Calculated properties

orthorhombic Li₃IBr₂ (Cmc2₁, #36) by DFT (r2SCAN) → mean atomic volume 27.5 Å³ per atom
olivine-type Mg₂SiS₄ by DFT (r2SCAN) → mean atomic volume 20.0 Å³ per atom
tetragonal AgReO₄ (I4₁/a, #88) by r2SCAN+rVV10 → mean atomic volume 13.5 Å³ per atom; vs experiment: volume 14.18 Å³/atom (297 K, diffraction)
tetragonal Cs₄RbAu₂Cl₃ (P4/mmm, #123) by r2SCAN+rVV10 → mean atomic volume 34.4 Å³ per atom
monoclinic CsAg₃Te₂ (C2/m, #12) by r2SCAN+rVV10 → mean atomic volume 29.4 Å³ per atom
cubic BaPt₄Sb₁₂ (Im-3, #204) by DFT (r2SCAN) → mean atomic volume 26.2 Å³ per atom
cubic BaSrTi₂O₆ (Fm-3m, #225) by DFT (r2SCAN) → mean atomic volume 12.3 Å³ per atom
half-Heusler ScPtSb by r2SCAN+rVV10 → mean atomic volume 21.1 Å³ per atom
triclinic Ti(SCN)₂Cl₂ (P-1, #2) by r2SCAN+rVV10 → mean atomic volume 19.8 Å³ per atom
orthorhombic BaAc₂PtO₅ (Pnma, #62) by DFT (r2SCAN) → mean atomic volume 18.3 Å³ per atom
Cs2Au2Cl5 (P-1) by rev-vdW-DF2 → mean atomic volume 32.5 Å³ per atom
orthorhombic CdBrCl (Pnma, #62) by r2SCAN+D4 → mean atomic volume 26.7 Å³ per atom